According to DFT-LDA, Co6 Ga4 Li1 Zn1 in I4/mmm, tetragonal ((100) in-plane biaxial strain of +1%, no out-of-plane cell relaxation) has a mean density of states in a window of roughly ±0.4 eV centred on E_F of 0.989 states/eV per atom.
At the r2SCAN meta-GGA level, Pd6 Sc1 Ti1 in P4/mmm, tetragonal (-2% equibiaxial strain in (001)) shows an out-of-plane strain normal to (001) of 2.409 %.
At the r2SCAN meta-GGA level, SrPtSn2 in Cmcm shows a mean density of states in a window of roughly ±0.2 eV centred on E_F of 0.409 states/eV per atom.
At the r2SCAN meta-GGA level, As5 B1 Ga6 N2 in Cm, monoclinic shows a reciprocal of the direction-averaged inverse hole effective mass of 0.124 m_0.
At the GGA-PBEsol level, perovskite potassium nickel trifluoride shows a volume of 13 Å3/atom.
According to MACE-MPA-0 (machine-learned potential), C6 Cr1 Ge3 Ta2 in P3m1, trigonal (remark: without LO-TO splitting) has a highest optical phonon frequency at Γ of 638 cm-1.
According to PET-OMat-S (machine-learned potential), Al5 Co1 Mn4 in P4/mmm, tetragonal (+0.5% equibiaxial strain in (001)) has a volume of 13 Å3/atom.
At the r²SCAN+rVV10 level, tetradymite (Bi2STe2) in R-3m, rhombohedral shows a density of 7.333 g/cc, a mean NN distance of 3.019 Å, a unit cell dimension a of 4.261 Å, a c of 30.48 Å and a Bi-site bond length averaged over the 6 nearest neighbours of 3.022 Å. Experimentally, Bi2STe2 (R-3m) has a density of 7.3 g/cm³ (tetradymite, natural mineral) and a = 4.238, c = 29.589 Å (tetradymite).
According to SevenNet-l3i5 (machine-learned potential), Ir1 Mo2 O6 in P-3m1, trigonal (remark: not the ground state; doubtful: it relaxed to a cell whose proportions differ from the given one's by over 8%; without LO-TO splitting) has a highest optical phonon frequency at Γ of 587 cm-1.
At the HSE06 hybrid DFT level, Ni3 Ti2 V1 in R-3m, rhombohedral (remark: doubtful: it includes the strain energy of another functional's geometry) shows a formation energy per atom of -0.2 eV atom⁻¹.
At the r2SCAN meta-GGA level, NaAlSiS4 in I-4 shows a volume of 23 Å3/atom.
At the r²SCAN+rVV10 level, MgTeMoO6 in P21212 (+1% biaxial strain in the (001) plane) shows a volume of 13 Å3/atom. When unstrained MgTeMoO6 (P21212) is measured, the volume is 13.12 Å³/atom (296 K, diffraction).